DFT results

dolomite-type BaB2TiO6 by r²SCAN (remark: doubtful) -> lattice constant c 16.42 Å; vs lab value: a = 5.026, c = 16.397 Å (single crystal, single-crystal X-ray diffraction)
CsVTeSe2 in P-1 by r²SCAN (remark: doubtful: two programs disagree under PBEsol) -> lattice constant c 8.018 Å
Tl3Pd2 in P-3m1, No. 164, biaxially strained by -1.6% in the (10-10) plane by r²SCAN -> lattice constant c 5.561 Å, density 12.47 g/cm³, mean distance to the nearest neighbour 2.783 Å, shortest distance from Pd to its first shell of neighbours 2.767 Å, longest distance from Pd to its first shell of neighbours 3.216 Å, strain normal to the (10-10) plane 2.192 %
ZnHg2Mg2S5 in R3m, No. 160, biaxially strained by -1.5% in the (11-20) plane by HSE06 -> lattice constant c 48.84 Å, density 4.864 g/cm³, mean distance to the nearest neighbour 2.437 Å, shortest distance from Mg to its first shell of neighbours 2.429 Å, longest distance from Mg to its first shell of neighbours 2.451 Å, strain normal to the (11-20) plane 1.475 %
SnIn in P4/mmm, No. 123, +1% uniaxial deformation along [100] by r²SCAN (remark: doubtful: the k-mesh, or the interpolation on it, may be too coarse) -> lattice constant c 5.240 Å, density 7.169 g/cm³, mean distance to the nearest neighbour 3.194 Å, shortest distance from Sn to its first shell of neighbours 3.194 Å, longest distance from Sn to its first shell of neighbours 3.468 Å, mean transverse strain -0.258 %
Te2SeSO8 in Cm, No. 8 by HSE06 (remark: doubtful: two programs disagree under PBEsol) -> lattice constant c 4.550 Å
BaSe2S in P-42_1m, No. 113, -2% uniaxial deformation along [100] by HSE06 -> lattice constant c 4.372 Å, density 4.858 g/cm³, mean distance to the nearest neighbour 2.498 Å, shortest distance from S to its first shell of neighbours 2.227 Å, longest distance from S to its first shell of neighbours 2.227 Å, mean transverse strain 0.750 %
HgCdC4N4S4 in I-4, No. 82 by r²SCAN (remark: doubtful: two programs disagree under PBEsol) -> lattice constant c 4.242 Å; vs lab value: c = 4.218 Å (X-ray diffraction)
Ba4PC in P2/m, No. 10 by r²SCAN (remark: doubtful: two programs disagree under PBEsol) -> lattice constant c 8.251 Å
ZnN2F2 in C2/m, No. 12, under 1 GPa by rVV10 (remark: doubtful) -> lattice constant c 7.605 Å, change in volume -3.914 %
chalcopyrite zinc tin phosphide in I-42d, No. 122, biaxially strained by +0.8% in the (100) plane by r²SCAN -> lattice constant c 11.42 Å, density 4.482 g/cm³, mean distance to the nearest neighbour 2.422 Å, shortest distance from Sn to its first shell of neighbours 2.527 Å, longest distance from Sn to its first shell of neighbours 2.528 Å, strain normal to the (100) plane -0.778 %; vs lab value: unstrained ZnSnP2 (chalcopyrite, I-42d): a = 5.651, c = 11.302 Å (ordered, X-ray diffraction), density 4.53 g/cm³ (from lattice constants)
hexagonal CoMnGe, biaxially strained by +1.6% in the (10-10) plane by r²SCAN -> lattice constant c 5.410 Å, density 7.950 g/cm³, mean distance to the nearest neighbour 2.450 Å, shortest distance from Ge to its first shell of neighbours 2.336 Å, longest distance from Ge to its first shell of neighbours 2.734 Å, strain normal to the (10-10) plane -1.111 %; vs lab value: CoMnGe (hexagonal Ni2In-type, P63/mmc): a = 4.087, c = 5.316 Å (X-ray diffraction)